1. monoclinic LiAsSe2 [No. 9]: r2SCAN volume 22.8 Å³ per atom; vs observed: volume = 21.74 Å³/atom (100 K, diffraction)
2. BaCaAg2Bi2 [P-3m1]: HSE06+D3 calculated least direct gap 0.19 eV, density 8.17 g/cm³
3. NaNi2F6 [Pmn21]: r2SCAN+U volume 11.6 Å³ per atom
4. LaNi3 [R-3m]: PBEsol formation energy -0.32 eV per atom; vs observed: formation enthalpy = -84.1 kJ/mol
5. trigonal LiIrS2 [No. 164]: r2SCAN+rVV10 magnetic moment 0.00 μB per atom
6. trigonal CsBi2ClF6 [No. 164]: HSE06 calculated band gap 5.87 eV
7. rhombohedral MgGa2Te4 [No. 166]: r2SCAN+rVV10 volume 30.5 Å³ per atom
8. hexagonal PdB(11-20) slab [No. 194]: r2SCAN surface energy 1.23 J/m²
9. rhombohedral aluminum arsenite [No. 148]: PBE formation energy -2.09 eV per atom
10. monoclinic RbInCrF4 [No. 8]: r2SCAN+U volume 20.1 Å³ per atom
11. Na2CuAs [Cmcm], (100) surface: r2SCAN ionization energy 2.41 eV
12. tetragonal magnesium thiogallate [No. 82]: an optimally tuned hybrid (PBE-based) tuned share of exact exchange at short range 31.9 %, spread of the Wannier function that it's tuned on 1.90 Å²
13. rhombohedral Y2MgRu3 [No. 166]: r2SCAN density 7.49 g/cm³, energy above competing phases 57 meV/atom, cohesive energy 5.03 eV/atom, states at Fermi level 0.74 per eV per atom
14. B2 ScRu: r2SCAN volume 16.3 Å³ per atom; vs observed: volume = 16.43 Å³/atom (diffraction)
15. cubic Ru2SiTe4 [No. 227]: r2SCAN magnetic moment 0.00 μB per atom
16. Y3Mn4ZnGa [C2/m]: r2SCAN+rVV10 formation energy -0.25 eV per atom
17. orthorhombic AgIrF7 [No. 74]: r2SCAN magnetic moment 0.20 μB per atom
18. monoclinic Ir2GeSi [No. 11]: r2SCAN magnetic moment 0.00 μB per atom
19. UAs2 [P4/nmm]: PBE density 10.13 g/cm³, energy above competing phases -53 meV/atom, cohesive energy 4.73 eV/atom, states at Fermi level 1.71 per eV per atom
20. monoclinic MoRh2B2 [No. 9]: r2SCAN volume 10.9 Å³ per atom
21. triclinic copper tungstate [No. 2]: r2SCAN magnetic moment 0.00 μB per atom
22. orthorhombic Na2CoO3 [No. 67]: r2SCAN magnetic moment 0.00 μB per atom
23. hexagonal YGa2 [No. 191]: PBE bulk modulus 74 GPa
24. hexagonal ScMgGa [No. 194]: r2SCAN volume 19.2 Å³ per atom